* Rb3ClBr2 (No. 164): PBEsol+SOC hole mass (harmonic mean over directions) 1.662 m_e, shear modulus (Hill average) 7.37 GPa, Young's modulus (Hill average) 18.93 GPa, elastic constant C11 23.99 GPa, elastic constant C12 8.23 GPa
* caesium silver bismuth bromide double perovskite: DFT (PBEsol) hole mass (harmonic mean over directions) 0.347 m_e, shear modulus (Hill average) 9.59 GPa, Young's modulus (Hill average) 25.72 GPa, elastic constant C11 46.04 GPa, elastic constant C12 17.28 GPa; vs experiment: Young's modulus = 22.6 GPa, C11 = 44.5 GPa (by inelastic x-ray scattering, on a single crystal), C12 = 19.4 GPa (single crystal, 293 K, Brillouin light scattering)
* Ba2AlTaO6 (Fm-3m): r2SCAN+D3(BJ)-ATM (remark: doubtful) hole mass (harmonic mean over directions) 1.225 m_e
* Sr4ZnCdAs4 (No. 8): rev-vdW-DF2 hole mass (harmonic mean over directions) 0.220 m_e
* NaRbS (P42/mmc): PBEsol+D3 hole mass (harmonic mean over directions) 2.181 m_e
* Zn3Se2Te (No. 119): SCAN hole mass (harmonic mean over directions) 0.251 m_e
* NaCaP (No. 216): mBEEF (remark: doubtful) hole mass (harmonic mean over directions) 3.495 m_e
* Sr4ZnS5 (No. 139): r2SCAN+D4 hole mass (harmonic mean over directions) 0.872 m_e
* SrMg3S4 (Cmmm): r2SCAN meta-GGA hole mass (harmonic mean over directions) 0.583 m_e
* CsRb2AsF6 (No. 146): mBEEF (remark: doubtful) hole mass (harmonic mean over directions) 2.649 m_e
* La4Ge2Br3Cl (No. 8): TM hole mass (harmonic mean over directions) 0.849 m_e
* In2SiGeO6 (No. 157): DFT-LDA hole mass (harmonic mean over directions) 0.919 m_e, shear modulus (Hill average) 50.01 GPa, Young's modulus (Hill average) 131.8 GPa, highest zone-centre vibration of the computed cell 849.8 cm⁻¹, energy of mixing from InGeO3 and InSiO3 in the P-31m structure -13.44 meV/atom, Poisson's ratio (Hill average) 0.318
* YCoH6 (R-3m): WC hole mass (harmonic mean over directions) 0.354 m_e
* Li2SiTe3 (No. 9): DFT (PBEsol) hole mass (harmonic mean over directions) 0.456 m_e, shear modulus (Hill average) 7.32 GPa, Young's modulus (Hill average) 19.73 GPa, Poisson's ratio (Hill average) 0.348, longitudinal speed of sound in a polycrystal 2.768 km/s
* BaCa2Pb3S6 (No. 12): r2SCAN meta-GGA hole mass (harmonic mean over directions) 0.383 m_e, highest zone-centre vibration of the computed cell 255.1 cm⁻¹, energy of mixing from CaPbS2 and BaPbS2 in the R-3m structure 13.56 meV/atom
* MgBeGe2As4 (No. 82): r2SCAN meta-GGA hole mass (harmonic mean over directions) 0.212 m_e, shear modulus (Hill average) 39.46 GPa, Young's modulus (Hill average) 98.94 GPa, elastic constant C11 102.3 GPa, elastic constant C12 47.73 GPa, elastic constant C13 48.86 GPa